Simulation summary

With PBEsol, we obtain for the Si_Al defect (site 1 of 3) in Al₃GaO₆ [Cm] (1 of 9 replaced) an a-axis lattice constant of 11.94 Å, a b-axis lattice constant of 2.959 Å, a unit-cell parameter c of 5.743 Å, a mean dopant–neighbour distance over the 6 closest atoms of 1.838 Å and a volume change per atom of 0.860 %.
Calculations on AlGa₂P₂Sb(11-20) surface [P3m1] (thickness t = 4.1 Å) with PW91 (remark: doubtful: it includes the strain energy of another functional's geometry) yield a surface formation energy of 0.46 J m-2.
Calculations on a neutral P vacancy (site 4 of 5) in B6P5As [Cm] (36-atom cell, from the pure elements) with LDA (remark: doubtful: it includes the strain energy of another functional's geometry) yield a formation energy E_f of 6.17 eV.
Calculations on a film with its surfaces parallel to the (100) planes of HfO₂ (thickness ≈ 12 Å, Se substituted for the outermost O) with HSE06@PBE yield a calculated Eg (direct) of 1.387 eV.
With PBE, we obtain for the Ga_Co defect in CoO₂Pt [R-3m] (1 of 7 replaced) an a-axis lattice constant of 2.868 Å, a unit-cell parameter c of 17.98 Å, a mean dopant–neighbour distance over the 6 closest atoms of 1.971 Å and a volume change per atom of 1.478 %.
Calculations on GeHgMgSe₄ [C2] with WC (remark: doubtful: it includes the strain energy of another functional's geometry) yield a mixing energy relative to Hg₂GeSe₄ and Mg₂GeSe₄ in the I-4 structure of -1.342 meV/atom.
Calculations on the neutral V_S defect (site 2 of 3) in Mo₂S₃Te [P3m1] (cell size N_atoms = 24) with PBE+D3(BJ) yield an average outward displacement of the defect's nearest neighbors of -0.015 Å and a largest atomic shift in the host crystal of 0.064 Å.
With r2SCAN, we obtain for Ge₃Sn(11-20) surface [R3m] (hydrogen-terminated film, 6.3 Å thick) an ionisation energy of 4.74 eV.
Calculations on the Pb_Al defect in AlGaO₃ [R32] (1 of 8 replaced) with PBE+D3(BJ) yield a calculated maximum gap around the Fermi energy of 1.705 eV and a calculated HOMO-LUMO gap of 0.000 eV. As measured, AlGaO3 (alloy, R-3c) has a band gap of 6.45 eV (film, XPS energy-loss onset).
With PET-OMAD-S (machine-learned potential), we obtain for cubic NSc(001) surface (thickness t = 15.8 Å) a surface formation energy of 1.36 J m-2.
Calculations on the neutral Oᵢ defect in BaO₉Sr₂Ti₃ [P4/mmm] (cell size N_atoms = 30) with r2SCAN yield a total magnetization of the cell of 2 μ_B.
With PBEsol, we obtain for a neutral B interstitial in WVN2 [P63/mmc] (32-atom cell) an electronic density of states near the Fermi level (within about 0.4 eV) of 0.317 states/eV per atom.